First-principles data

PdCuNiSn2 (P3m1, trigonal)
functional: PBEsol
volume: 17.0 Å³/atom

CsNa2LaI6 (R3, rhombohedral)
functional: SevenNet-l3i5+D3(BJ) (machine-learned potential)
elastic constant C44: 3.56 GPa
Poisson's ratio from the Hill-averaged bulk and shear moduli: 0.379
v_L (polycrystal): 2.099 km s⁻¹
polycrystalline transverse sound velocity: 0.926 km s⁻¹
Debye temperature derived from elastic moduli: 88.58 K

ordered K0.5Rb0.5MgAs (P4mm, tetragonal)
functional: PBEsol
computed lowest direct bandgap: 1.167 eV

Rb2NaAgTiTe4 (C222, orthorhombic)
functional: LAK
volume: 38.9 Å³/atom

MoIr2Zn (P4/mmm)
functional: HSE06
computed bandgap energy: 0.00 eV

ordered In0.4Ga0.6As0.8P0.2 (I-4m2, tetragonal)
functional: HSE06
conduction-band effective mass: 0.05 m₀

TaSi (Cmcm, orthorhombic)
functional: CHGNet 0.3.0 (machine-learned potential)
volume: 15.3 Å³/atom

Hg3Te2Cl2 (I213)
functional: r²SCAN+D3(BJ)
volume: 29.1 Å³/atom
expt.: volume 29.01 Å³/atom (diffraction)

BeHg2Se3 (Cmc21)
functional: HISS
computed bandgap energy: 1.58 eV

Sr2FeO2F2 (I4/mmm, tetragonal), -3.6% uniaxial strain parallel to [110]
functional: HSE06
maximum site-projected spin moment: 3.551 μB
strain-induced change in total energy: 12.67 meV/atom
uniaxial stress σ (positive in tension): -7.556 GPa

Mg2SiSe4 (I-42m, tetragonal)
functional: PBEsol
elastic constant C33: 31.42 GPa
elastic constant C44: 18.15 GPa
Poisson's ratio from the Hill-averaged bulk and shear moduli: 0.328
v_L (polycrystal): 3.544 km s⁻¹
polycrystalline transverse sound velocity: 1.794 km s⁻¹
Debye temperature derived from elastic moduli: 200.9 K

GdNiAs (P63/mmc)
functional: PBEsol
elastic constant C13: 75.35 GPa
elastic constant C33: 132.8 GPa
elastic constant C44: 56.74 GPa
maximum site-projected spin moment: 6.964 μB
Poisson's ratio from the Hill-averaged bulk and shear moduli: 0.298
v_L (polycrystal): 4.571 km s⁻¹

B5PAsSb3 (R3m, rhombohedral), +1.5% equibiaxial strain in (10-10)
functional: CHGNet 0.3.0 (machine-learned potential)
strain-induced change in total energy: 3.401 meV/atom
mean in-plane stress σ_∥ (positive = tensile): 2.518 GPa

Zr2PdAl3 (R-3m, rhombohedral), +3% uniaxial strain parallel to [1-100]
functional: PET-OMat-S (machine-learned potential)
volume: 17.8 Å³/atom

SnSi4Ge2C (Pm)
functional: r²SCAN+SOC
volume: 19.5 Å³/atom

SnGe3C2 (P3m1), at 7.5 GPa
functional: LDA
wavenumber of the lowest-lying optical phonon at the Brillouin zone centre (negative if imaginary): 66.66 cm-1

Mg3Hg2ZnSe6 (P3m1, trigonal)
functional: vdW-DF2
formation energy: -0.83 eV/atom

Cd4S3O (Cm)
functional: PBEsol
G_VRH: 15.82 GPa
isotropic Young's modulus in the Voigt–Reuss–Hill (VRH) scheme: 43.91 GPa
max. Γ phonon freq. (computed cell): 388.1 cm-1
energy of mixing ΔE_mix (reference states: CdS and CdO, both in space group P63mc): 48.19 meV/atom
Poisson's ratio from the Hill-averaged bulk and shear moduli: 0.387
v_L (polycrystal): 4.065 km s⁻¹

α-PbO2-type GeO2 (Pbcn), +3.6% shear strain between [001] and [010]
functional: TM
strain-induced change in total energy: 3.551 meV/atom
shear stress: 4.006 GPa

ordered Rb0.5Na0.5InSi (P4mm, tetragonal), keeping the KNaIn2Si2 lattice
functional: HSE06
computed bandgap energy: 0.00 eV

Al2Ga2N2PAs (Fmm2, orthorhombic)
functional: r2SCAN
D(E) averaged from about 0.4 eV below to about 0.4 eV above E_F: 0.110 states/eV per atom
max. Γ phonon freq. (computed cell): 581.7 cm-1
energy of mixing ΔE_mix (reference states: Ga4N2PAs and Al4N2PAs, both in space group I-42m): -6.308 meV/atom

Al5Bi2AsSb2 (R3m, rhombohedral)
functional: HSE06
volume: 29.0 Å³/atom

Ca2AgY (P4mm, tetragonal)
functional: r2SCAN
ρλ perpendicular to the c-axis: 21.28 10⁻¹⁶ Ω m²

BaOsRuO6 (P312)
functional: PBEsol
remark: doubtful
Debye temperature derived from elastic moduli: 306.7 K